Computed values

In the lab, GaAl2N3 (alloy, P63mc) shows a band gap of 4.87 eV (film, optical transmittance and reflectance). We ran HSE06@PBE on GaAl2N3 (P3m1) and found that its calculated electronic band gap is 4.34 eV. When Mg3Zn5SSe7 (Pm) is calculated with DFT (PBE), the shortest Se–neighbor distance in the first coordination shell is 2.470 Å and the distance from selenium to the furthest atom in its first coordination sphere is 2.609 Å.